With r2SCAN+rVV10, we obtain for the (0001) surface of BaAg2GeS4 (space group P3121) an E_surf of 0.59 J/m^2.

With r2SCAN+rVV10, we obtain for BaGa4Se7 (space group Pc) an average volume per atom of 26.2 Å3/atom. When BaGa4Se7 (Pc) is measured, the volume is 26.01 Å³/atom (93 K, diffraction).